Calculations on VRe (R-3m) with PBEsol+DMFT yield a largest lasting moment of a d shell in the paramagnet of 0.151 μB, a largest instantaneous moment of a d shell of 1.776 μB and a mass enhancement of the quasiparticles of 1.145.

With EAM (force field), we obtain for η2-AlCu a volume of 13.4 Å³/atom. Experiment gives AlCu (C2/m) a volume of 14.03 Å³/atom (diffraction).